DFT results

- Ta2ZrN3 in P-62c: PET-OMat-S (machine-learned potential) cell volume per atom 12.1 Å^3/atom
- CaPtP in I41md: MACE-MPA-0 (machine-learned potential) cell volume per atom 19.9 Å^3/atom
- gamma′-Ni3Al in Pm-3m, +3.6% biaxial strain in the (110) plane: EAM (force field) cell volume per atom 11.6 Å^3/atom
- ordered ZnS0.5Se0.5 in P3m1, +0.75% uniaxial deformation along [0001]: DFT (LDA) cell volume per atom 20.0 Å^3/atom
- SrBe2PAs in I4mm: DFT-PBEsol cell volume per atom 17.2 Å^3/atom
- AlAsO4 in P3121: r²SCAN+D4 cell volume per atom 13.4 Å^3/atom; vs measured: volume = 13.68 Å³/atom (diffraction)
- 2H-WSe2: rev-vdW-DF2 cell volume per atom 20.6 Å^3/atom; vs measured: volume = 20.26 Å³/atom (diffraction)
- ZrNbMo in P3m1: DFT-r2SCAN cell volume per atom 18.5 Å^3/atom